DFT results

Crystal	Space group	System	lab value	Method	Remark	Result
Cd4SSe2Te	Amm2	at 2 GPa	-	GW (G0W0 from r2SCAN)	-	computed minimum vertical band gap 1.165 eV
tetragonal WO3	No. 129	[001], [100] shear strain component = +2.25%	unstrained WO3 (P21/c): smallest direct gap 3.5 eV (direct optical gap, photoelectrochemical)	AM05	-	computed minimum vertical band gap 0.412 eV
alpha-KrF2	I4/mmm	at 1 GPa	-	HSE06+D3	-	V/N 18.4 A^3/atom
FeCo3Pd4Ni6	No. 6	-	-	r2SCAN meta-GGA	-	magnetic moment 1.05 Bohr magnetons per atom
H2FeO2	No. 12	-	-	rev-vdW-DF2	not the ground state	magnetic moment 0.00 Bohr magnetons per atom
Lu4CO3	Cmmm	-4.5% biaxial strain in the (001) plane	-	r2SCAN meta-GGA	-	density of states within about 0.2 eV of the Fermi energy 0.228 states/eV per atom; mean in-plane normal stress in the tension-positive convention -18.71 GPa
CuZrF6	P-1	-	-	r2SCAN meta-GGA	-	largest local spin magnetic moment μ_spin 0.813 μB
BaCu2O4	No. 88	-	-	DFT (PBEsol)	doubtful	electron band mass 5.73 m0
cubic CsPbCl3	-	-	-	GW (G0W0 from LDA)	-	computed Eg 3.19 eV
Ta4Fe2NiPdSn4	I-4	-	-	r2SCAN meta-GGA	-	electron band mass 0.86 m0
Cu2SiSe3	No. 36	-	-	HSE06 hybrid DFT	-	V/N 21.0 A^3/atom
Y2Zr2BiSb	I4mm	-	-	optB88-vdW	doubtful: it includes the strain energy of another functional's geometry	total energy with respect to the Cmcm-ordered phase -2.410 meV/atom
HfZrTaS6	No. 156	P = 0.5 GPa	-	r2SCAN+D3(BJ)	-	V/N 21.0 A^3/atom
B19 WIr	-	[001], [100] shear strain component = +1.12%	-	HSE06 hybrid DFT	-	computed Eg 0.00 eV
Zn3PdGa2Al3	No. 189	-	-	HSE06 hybrid DFT	-	lowest optical-branch frequency at the BZ center (negative for an imaginary mode) 57.63 cm^-1
Co2Pt5Ni3	No. 12	-	-	r2SCAN meta-GGA	-	magnetic moment 0.87 Bohr magnetons per atom
Mg3Ni2PdGa3	P-6	-	-	r2SCAN meta-GGA	-	V/N 14.9 A^3/atom
β-acetonitrile (C2H3N)	-	P = 2 GPa	-	HSE06+D3	-	computed Eg 7.74 eV
TlMnF6	R-3	-	-	TASK	-	largest local spin magnetic moment μ_spin 3.306 μB
PdSi2	No. 58	-	-	OFR2	-	V/N 15.7 A^3/atom
Ti4Al3	P6/mmm	+2% uniaxial strain along [11-20]	-	HSE06 hybrid DFT	-	V/N 16.3 A^3/atom
KSnAs	No. 186	under biaxial strain of +1% in the (10-10) plane	-	DFT (PBEsol)	-	hole effective mass mh* harmonically averaged over directions 0.319 m0; energy difference ΔE with respect to the unstrained lattice 0.990 meV/atom; mean in-plane normal stress in the tension-positive convention 0.525 GPa
ZnMoO4	No. 88	-	ZnMoO4 (P-1): volume 14.27 Å³/atom (diffraction)	DFT (PBEsol)	-	V/N 11.0 A^3/atom
Ge2SiN4	No. 122	+1% strain applied along the [001] axis	-	r2SCAN meta-GGA	-	V/N 10.7 A^3/atom